Calculated properties

Q: What does GGA-PBE give for WN [P6_3/mmc, hexagonal]?
A: The volume is 10.3 Å³ per atom.
In the lab, WN (P-6m2) shows a volume of 10.23 Å³/atom (diffraction).

Task: estimate the GGA-PBEsol result for GeSiN2O [Cc] (-1% uniaxial strain along [010]).
Answer: static dielectric constant 6.8